[PET-MAD-S 1.6 (machine-learned potential)] HfZrN2 (space group P-6m2): volume = 11.8 Å³/atom
[PBE+D4] KZnP (space group P6₃/mmc), biaxially strained by +1% in the (0001) plane: volume = 24.6 Å³/atom; vs measured: unstrained KZnP (P63/mmc): volume 24.48 Å³/atom (diffraction)
[PBE] CuO (space group P42/mmc), -1.5% uniaxial strain along [001]: volume = 11.2 Å³/atom; vs measured: unstrained CuO (C2/c): volume 10.13 Å³/atom (diffraction)
[PBEsol] CaSrNF (space group R3m), biaxially strained by -0.5% in the (0001) plane: volume = 16.7 Å³/atom